| Compound | Symmetry | Case | Functional | Remark | Result | measured |
|---|---|---|---|---|---|---|
| open-framework Si (Si24) | Cmcm | -1.6% uniaxial strain along [010] | BEEF-vdW | - | energy relative to the unstrained cell 3.188 meV/atom; uniaxial stress, positive in tension -2.884 GPa | - |
| C15 TaV2 | Fd-3m | -3% uniaxial strain along [110] | r2SCAN | - | volume 15 Å³/atom | unstrained TaV2 (Fd-3m): volume = 15.29 Å³/atom (diffraction) |
| MgCd2ZnSe4 | R3m | - | HSE06 | - | calculated band gap 1.9 eV | - |
| pyrite FeS2 | Pa-3 | - | LDA | - | calculated band gap 0.2 eV | - |
| Ge5C3 | Cm | - | r2SCAN | - | shortest distance from C to its first shell of neighbours 1.568 Å; longest distance from C to its first shell of neighbours 1.571 Å | - |
| CuPt2NiAl4 | Cmmm | - | r2SCAN | - | density of states within about 0.2 eV of the Fermi level 0.278 states/eV per atom | - |
| Sr2MnO3 | Immm | - | r2SCAN | - | volume 15 Å³/atom | - |
| Y3NbO7 | Cmcm | - | optB86b-vdW | doubtful: it includes the strain energy of another functional's geometry | formation energy -3.6 eV/atom | - |
| Al4As2PSb | I-4 | - | GFN1-xTB (tight binding) | - | volume 22 Å³/atom | - |
| GaAl3N4 | C2/m | -1.5% biaxial strain in the (001) plane | GLLB-SC | - | calculated band gap 5.3 eV | Al0.75Ga0.25N (alloy, wurtzite, P63mc): band gap = 5.25 eV (film, 300 K, deep-UV photoluminescence) |
| In3GaSbAs3 | R3m | - | MACE-MPA-0 (machine-learned potential) | - | bulk modulus 50 GPa | - |
| LiO | P4_2/mnm | -3% biaxial strain in the (001) plane | PBEsol | without LO-TO splitting | highest zone-center phonon frequency 879 cm-1 | unstrained LiO (P63/mmc): highest zone-centre phonon = 790 cm⁻¹ (powder, Raman) |
| SrLa3Al8 | P3m1 | - | r2SCAN+SOC | - | formation energy -0.5 eV/atom | - |
| Hf2SiGe | Amm2 | - | PBEsol | - | phonon-limited resistivity at 300 K 16 μΩ cm | - |
| B-type Sc2O3 | - | -0.75% uniaxial strain along [001] | PET-OMAD-S (machine-learned potential) | - | energy relative to the unstrained cell 0.578 meV/atom; uniaxial stress, positive in tension -2.261 GPa | - |
| SrMg2N2 | P-3m1 | +2% biaxial strain in the (0001) plane | r2SCAN | without LO-TO splitting | highest zone-center phonon frequency 502 cm-1 | - |